With DFT-r2SCAN, we obtain for monoclinic Hf$_3$N$_8$Si$_3$ (C2, monoclinic) ((001) plane strained biaxially by +1%) a lattice parameter along the a axis of 9.360 Å, a b lattice parameter of 7.410 Å, a c-axis lattice parameter of 6.607 Å, a crystallographic density D$_x$ of 7.395 g cm⁻³, a mean nearest-neighbour (NN) spacing of 1.799 Å and a minimum first-shell distance around Si of 1.696 Å. With DFT-r2SCAN, we obtain for trigonal CHf$_2$N$_3$Zr$_2$ (P3m1, trigonal) ((0001) plane strained biaxially by +3%) a lattice parameter along the a axis of 3.279 Å, a c-axis lattice parameter of 10.87 Å, a crystallographic density D$_x$ of 9.739 g cm⁻³, a mean nearest-neighbour (NN) spacing of 2.306 Å, a minimum first-shell distance around Zr of 2.307 Å and a d$_{max}$ from Zr to its first coordination shell of 2.384 Å. With DFT-PBEsol, we obtain for tetragonal Al$_3$Fe$_4$Mn (P4/mmm, tetragonal) a lattice parameter along the a axis of 2.804 Å, a c-axis lattice parameter of 11.38 Å, a crystallographic density D$_x$ of 6.666 g cm⁻³, a mean nearest-neighbour (NN) spacing of 2.420 Å, a minimum first-shell distance around Fe of 2.387 Å and a d$_{max}$ from Fe to its first coordination shell of 2.930 Å. Calculations on CrPSiO (Pmc21) (spins parallel) with DFT-PBEsol yield a lattice parameter along the a axis of 3.481 Å, a b lattice parameter of 7.567 Å, a c-axis lattice parameter of 4.679 Å, a crystallographic density D$_x$ of 3.424 g cm⁻³ and a mean nearest-neighbour (NN) spacing of 1.977 Å. Calculations on trigonal Ag$_2$BaMgO$_8$V$_2$ (P-3, trigonal) with DFT-HSE06 yield a lattice parameter along the a axis of 5.520 Å, a c-axis lattice parameter of 7.260 Å, a crystallographic density D$_x$ of 5.263 g cm⁻³ and a mean nearest-neighbour (NN) spacing of 1.904 Å. With DFT-PBEsol, we obtain for tetragonal AlInNa$_2$Se$_4$ (I-4, tetragonal) a lattice parameter along the a axis of 6.716 Å, a c-axis lattice parameter of 9.854 Å, a crystallographic density D$_x$ of 3.763 g cm⁻³ and a mean nearest-neighbour (NN) spacing of 2.539 Å. Calculations on tetragonal FeNb$_8$ (I4/mmm, tetragonal) with DFT-r2SCAN yield a lattice parameter along the a axis of 9.707 Å, a c-axis lattice parameter of 3.259 Å, a crystallographic density D$_x$ of 8.644 g cm⁻³ and a mean nearest-neighbour (NN) spacing of 2.754 Å. Calculations on rhombohedral Mg$_2$Pd$_9$Sc (R-3m, rhombohedral) (P = 4 GPa) with DFT-r2SCAN yield a lattice parameter along the a axis of 5.120 Å, a c-axis lattice parameter of 26.20 Å, a crystallographic density D$_x$ of 8.806 g cm⁻³, a mean nearest-neighbour (NN) spacing of 2.672 Å, a minimum first-shell distance around Sc of 2.956 Å and a d$_{max}$ from Sc to its first coordination shell of 2.956 Å. With DFT-PBEsol, we obtain for Sc2CrAuC (Cmmm) (spins 120° spiral) a lattice parameter along the a axis of 6.353 Å, a b lattice parameter of 6.325 Å, a c-axis lattice parameter of 3.809 Å, a crystallographic density D$_x$ of 7.614 g cm⁻³ and a mean nearest-neighbour (NN) spacing of 2.246 Å. Calculations on hexagonal Al$_2$Ga$_6$Sc (P6/mmm, hexagonal) with DFT-r2SCAN yield a lattice parameter along the a axis of 7.785 Å, a c-axis lattice parameter of 2.947 Å, a crystallographic density D$_x$ of 5.553 g cm⁻³ and a mean nearest-neighbour (NN) spacing of 2.673 Å. Calculations on Cs2KSnOF5 (I4mm) (-0.8% uniaxial strain along [110]) with DFT-HSE06 yield a lattice parameter along the a axis of 6.553 Å, a c-axis lattice parameter of 9.370 Å, a crystallographic density D$_x$ of 4.413 g cm⁻³, a mean nearest-neighbour (NN) spacing of 2.299 Å, a minimum first-shell distance around Sn of 1.897 Å and a d$_{max}$ from Sn to its first coordination shell of 2.050 Å. With HSE06+D3, we obtain for C20H14S2 (P21/c) a lattice parameter along the a axis of 14.12 Å, a b lattice parameter of 7.506 Å, a c-axis lattice parameter of 7.006 Å, a crystallographic density D$_x$ of 1.445 g cm⁻³, a mean nearest-neighbour (NN) spacing of 1.202 Å and a β angle of the conventional unit cell of 99.59 °. Experimentally, unstrained GaAs (zincblende, F-43m) has a density of 5.316 g/cm³ (300 K). Calculations on SC16 gallium arsenide (Pa-3, cubic) (under uniaxial strain of -1.5% in the [111] direction) with DFT-r2SCAN yield a lattice parameter along the a axis of 6.941 Å, a crystallographic density D$_x$ of 5.746 g cm⁻³, a mean nearest-neighbour (NN) spacing of 2.411 Å, a minimum first-shell distance around As of 2.406 Å, a d$_{max}$ from As to its first coordination shell of 2.511 Å and a mean transverse normal strain of 0.315 %. With DFT-r2SCAN, we obtain for monoclinic C$_4$TaTiW$_2$ (P2/m, monoclinic) a lattice parameter along the a axis of 5.364 Å, a b lattice parameter of 3.098 Å, a c-axis lattice parameter of 5.365 Å, a crystallographic density D$_x$ of 12.73 g cm⁻³, a mean nearest-neighbour (NN) spacing of 2.184 Å and a β angle of the conventional unit cell of 109.4 °. Measurements on YCoGa5 (P4/mmm) find a = 4.213, c = 6.793 Å (HoCoGa5-type tetragonal, single crystal, 296 K, single-crystal X-ray diffraction). With DFT-r2SCAN, we obtain for YCoGa5 (P4/mmm) a lattice parameter along the a axis of 4.184 Å, a c-axis lattice parameter of 6.758 Å, a crystallographic density D$_x$ of 6.969 g cm⁻³, a mean nearest-neighbour (NN) spacing of 2.593 Å, a minimum first-shell distance around Y of 2.958 Å and a d$_{max}$ from Y to its first coordination shell of 2.970 Å. With DFT-r2SCAN, we obtain for tetragonal Ba$_2$BrGaO$_3$ (P4/nmm, tetragonal) (P = 9 GPa) a lattice parameter along the a axis of 3.952 Å, a c-axis lattice parameter of 15.07 Å, a crystallographic density D$_x$ of 6.664 g cm⁻³ and a mean nearest-neighbour (NN) spacing of 2.296 Å. With DFT-r2SCAN, we obtain for tetragonal CoMn$_4$Ta$_5$ (P4/mmm, tetragonal) (P = 16 GPa) a lattice parameter along the a axis of 2.995 Å, a c-axis lattice parameter of 14.97 Å, a crystallographic density D$_x$ of 14.64 g cm⁻³, a mean nearest-neighbour (NN) spacing of 2.587 Å and a ⟨d⟩ from the Co site to its 8 NNs of 2.608 Å. Calculations on tetragonal chromium(II) oxide (P4$_2$/mmc, tetragonal) ((001) plane strained biaxially by -2.4%) with DFT-PBEsol yield a lattice parameter along the a axis of 2.756 Å, a c-axis lattice parameter of 5.538 Å, a crystallographic density D$_x$ of 5.367 g cm⁻³, a mean nearest-neighbour (NN) spacing of 1.954 Å, a minimum first-shell distance around O of 1.954 Å and a d$_{max}$ from O to its first coordination shell of 1.954 Å. Calculations on tetragonal Ba$_2$O$_4$Ta (I4/mmm, tetragonal) (under uniaxial strain of +0.8% in the [001] direction) with DFT-r2SCAN yield a lattice parameter along the a axis of 4.089 Å, a c-axis lattice parameter of 13.49 Å, a crystallographic density D$_x$ of 7.652 g cm⁻³, a mean nearest-neighbour (NN) spacing of 2.229 Å, a minimum first-shell distance around Ta of 2.026 Å and a d$_{max}$ from Ta to its first coordination shell of 2.045 Å. Calculations on orthorhombic Au$_2$GeO$_4$Sr (I222, orthorhombic) (under uniaxial strain of -3% in the [010] direction) with DFT-HSE06 yield a lattice parameter along the a axis of 5.736 Å, a b lattice parameter of 6.419 Å, a c-axis lattice parameter of 7.281 Å, a crystallographic density D$_x$ of 7.659 g cm⁻³, a mean nearest-neighbour (NN) spacing of 1.935 Å and a minimum first-shell distance around Au of 2.060 Å. With DFT-r2SCAN, we obtain for tetragonal MgSb$_4$Sn$_2$Zn (I-4, tetragonal) a lattice parameter along the a axis of 6.424 Å, a c-axis lattice parameter of 38.53 Å, a crystallographic density D$_x$ of 5.101 g cm⁻³ and a mean nearest-neighbour (NN) spacing of 2.745 Å. With DFT-r2SCAN, we obtain for orthorhombic ordered Mo$_{0.5}$W$_{0.5}$Ge$_2$ (Cmmm, orthorhombic) (P = 8 GPa) a lattice parameter along the a axis of 4.634 Å, a b lattice parameter of 8.084 Å, a c-axis lattice parameter of 4.636 Å, a crystallographic density D$_x$ of 10.91 g cm⁻³, a mean nearest-neighbour (NN) spacing of 2.643 Å and a minimum first-shell distance around W of 2.664 Å. In the lab, Ag2Te2O7 (Imma) shows a = 7.266, b = 10.143, c = 7.602 Å (on the paper's own axes). Calculations on Ag2Te2O7 (Imma) (+0.75% biaxial strain in the (001) plane) with DFT-r2SCAN yield a lattice parameter along the a axis of 7.346 Å, a b lattice parameter of 10.29 Å, a c-axis lattice parameter of 7.507 Å, a crystallographic density D$_x$ of 6.821 g cm⁻³, a mean nearest-neighbour (NN) spacing of 1.994 Å and a minimum first-shell distance around Ag of 2.267 Å. With DFT-r2SCAN, we obtain for tetragonal Ir$_5$Ni$_3$ (I-4m2, tetragonal) a lattice parameter along the a axis of 3.711 Å, a c-axis lattice parameter of 15.07 Å, a crystallographic density D$_x$ of 18.20 g cm⁻³, a mean nearest-neighbour (NN) spacing of 2.598 Å, a minimum first-shell distance around Ni of 2.591 Å and a d$_{max}$ from Ni to its first coordination shell of 2.673 Å.